At the DFT (r2SCAN) level, Pd4Se (palladium selenide) (space group No. 114) shows an ω_p,mid/ω_p,max (principal values) of 1, a solar absorptance α_s (flat surface) of 43 %, a visible light transmittance of a film 10 nm thick of 29 %, a −ε_1/ε_2 at 633 nm of 0.09, an optical reflectivity at a wavelength of 633 nm of 53 % and a reflectance difference between polarizations at 633 nm of 0 points.
According to DFT (r2SCAN), the (100) surface of Mn3Co (space group Cmcm) has a surface energy γ of 1.98 J m⁻².
At the DFT (r2SCAN) level, a (114)-oriented surface of Mg-Zr-Pd compound MgZr3Pd12 (space group No. 123) shows a surface energy γ of 1.75 J m⁻².
According to r2SCAN+rVV10, Y2ZrO5 (yttrium zirconium oxide) (space group No. 62) has an average volume per atom of 11.7 A^3/atom.
At the DFT (r2SCAN) level, Ni4Zn3Si (nickel zinc silicide) (space group No. 229) shows a net magnetic moment μ of 0.00 Bohr magnetons per atom.
According to DFT (r2SCAN), CaHfO3 (space group Cmcm) has a bulk modulus of 153 GPa.
According to r2SCAN with the coupling to phonons, the Tc-Cu-Al compound TcCuAl2 (space group No. 225) has a Sommerfeld constant γ from r2SCAN of 6.87 mJ/(mol K²).
According to r2SCAN+rVV10, CsCu3TiSe4 (cesium copper titanium selenide) (space group No. 3) has a rigidity modulus of 15 GPa and an elastic modulus of 38 GPa.
According to Boltzmann equation in r2SCAN, Zn3Ta2O8 (zinc tantalum oxide) (space group No. 15) has a relative coherence contribution to the lattice thermal conductivity at 300 K (BTE, r2SCAN) of 6.97 %, a ratio of largest to smallest principal lattice thermal conductivity at 300 K from the phonon Boltzmann equation at the r²SCAN level of 1.29, a smallest principal value of the lattice thermal conductivity tensor at 300 K calculated with the r²SCAN functional of 4.99 W/m-K, a r2SCAN BTE mode-averaged phonon linewidth normalized by frequency at 300 K of 2.10 % and an average κ_L at 300 K (BTE, r2SCAN) of 5.61 W/m-K.
According to DFT (r2SCAN), Pd13B2 (space group P-1) has a spectral bandwidth of optical hyperbolicity of 0.00 eV, a C* value in CIELAB colour space of 3, a L* colour parameter of 82, a CIELAB a* of 1, a CIE b* of 3 and a lowest plasma energy ħω_p over all polarisations of 4.12 eV.
According to r2SCAN+rVV10, CdMnGa4Se8 (cadmium manganese gallium selenide) (space group No. 81) has a κ-weighted median phonon MFP (r2SCAN, BTE, 300 K) of 93.9 nm and a four-phonon contribution to the total scattering rate of heat-carrying phonons at 300 K (BTE, r2SCAN) of 10.0 %.
According to DFT (r2SCAN), Fe3Ni4H (iron nickel hydride) (space group No. 107) has a rigidity modulus of 87 GPa and an elastic modulus of 227 GPa.
At the DFT (r2SCAN) level, Lu2Na2B2TeO10 (space group No. 14) shows a rigidity modulus of 52 GPa and an elastic modulus of 136 GPa.
According to DFT (r2SCAN), Zr2Hf2C3O (space group No. 12) has a rigidity modulus of 171 GPa and an elastic modulus of 412 GPa.
According to linear response in r2SCAN, La3RhSe2 (lanthanum rhodium selenide) (space group No. 71) (spin-orbit: if heavy) has an electron-phonon coupling parameter λ_el-ph of 0.52.
According to hybrid DFT (HSE06), ErAgW2O8 (erbium silver tungsten oxide) (space group No. 12) (remark: 4f levels left out) has a calculated minimum vertical gap between the valence and conduction bands of 4.59 eV and a bandgap calculated with spin–orbit coupling (SOC) of 4.48 eV.
According to hybrid DFT (HSE06), Ba2PrAlSe5 (barium praseodymium aluminum selenide) (space group No. 36) (carriers: both) has a heavier-carrier mean m* from HSE06 of 0.732 m₀.
At the DFT (r2SCAN) level, rocksalt niobium nitride shows a spin polarization of the current (negative for minority spin) of 0.00 %, a lowest Drude plasma frequency in any crystal direction of 9.72 eV, a largest principal plasma frequency of 9.72 eV, a ρλ product of 5.1 10⁻¹⁶ Ω m², a resistivity × electron MFP, best axis of 5.1 10⁻¹⁶ Ω m² and a resistivity × electron MFP, worst axis of 5.1 10⁻¹⁶ Ω m².
At the r2SCAN+D4 level, PtIrTe3 (space group R-3m) shows a ΔH_f of -0.34 eV atom⁻¹.
According to DFT (r2SCAN), Ga2AlN3 (space group Imm2) has a r2SCAN phonon thermal conductivity κ_ph in the direction of best heat conduction at 300 K of 149.62 W/m-K.
At the r2SCAN+rVV10 level, a (100)-oriented surface of cubic antiperovskite BiSr3N (remark: may be polar) shows a surface energy γ of 0.92 J m⁻².
According to Boltzmann transport at a constant relaxation time (r2SCAN's bands fitted to HSE06's, with spin-orbit coupling), half-Heusler ScNiSb (space group F-43m) (temperature: 600, bands: hse06, doping: 19) has a S (n_e = 10¹⁹ cm⁻³, T = 600 K, constant τ) of -353 μV K⁻¹, a m*_cond (10¹⁹ electrons/cm³, 600 K) of 0.59 m₀, a N_v*K* for 10¹⁹ electrons/cm³ at T = 600 K of 5.7, a peak thermoelectric power factor (PF) for electrons at 600 K with a constant relaxation time of 10 fs of 49.8 μW/(cm K²), a best-axis power factor S²σ at optimal electron doping at 600 K for a relaxation time of 10 fs of 49.8 μW/(cm K²) and an n-type power factor anisotropy at 600 K (best-axis peak over worst-axis value at the same doping) of 1.0.
At the DFT (r2SCAN) level, a (010)-oriented surface of HgCu2GeSeS3 (space group No. 8) shows a surface energy γ of 0.47 J m⁻².
At the r2SCAN with independent particles and HSE06's gap, at long wavelengths level, tetragonal strontium molybdate shows a long-wavelength birefringence in the independent-particle approximation of 0.044 and an index of refraction n(λ → ∞) at the independent-particle level of 1.98. In the lab, SrMoO4 (I41/a) shows a refractive index of 1.91 (at 589 nm).
At the DFT (r2SCAN) level, Ba3In2O6 (barium indium oxide) (space group No. 139) shows a r2SCAN-BTE phonon thermal conductivity at 300 K, maximised over all directions of 2.62 W/m-K.
At the DFT (r2SCAN) level, the Sr-Al compound SrAl4 (space group No. 139) shows a bulk modulus of 57 GPa.
At the hybrid DFT (HSE06) level, GaO (gallium monoxide) (space group No. 44) shows a calculated band gap of 2.93 eV.
At the hybrid DFT (HSE06) level, Y2GeP (space group No. 63) shows a phonon MFP at 50% of cumulative κ_L at 300 K from the HSE06 Boltzmann transport equation of 32.3 nm and a relative weight of the four-phonon channel in the scattering of phonons that carry heat, from HSE06-based Boltzmann transport at 300 K of 12.4 %.
According to DFT (r2SCAN), SrHf(BO3)2 (space group R-3) has a bulk modulus of 112 GPa.
According to r2SCAN, on the structure from r2SCAN, of the electrons alone, at long wavelengths, KGaSb4 (space group Pnma) has a r2SCAN refractive index of 3.386 and a Δn (r2SCAN) of 0.549.
At the DFT (r2SCAN) level, the La-Au-Cd compound LaAuCd (space group No. 189) shows an average volume per atom of 25.2 A^3/atom. Experimentally, it has a volume of 24.74 Å³/atom (diffraction).
According to hybrid DFT (HSE06), Zn2Si2BiAs3 (space group C2) has an average volume per atom of 23.6 A^3/atom.